First-principles data

[DFT (PBEsol)] MgBaSi [No. 129], (100) face, 6.9 Å thin film: mean density of states in a window of roughly ±0.2 eV centred on E_F = 0.527 states/eV per atom
[PBE+D3(BJ)] Zn3MgS4 [No. 156]: computed lowest direct band-gap energy E_dir = 2.396 eV [experiment: Zn0.75Mg0.25S (alloy, P63mc): band gap 3.95 eV (film, 300 K, optical transmission)]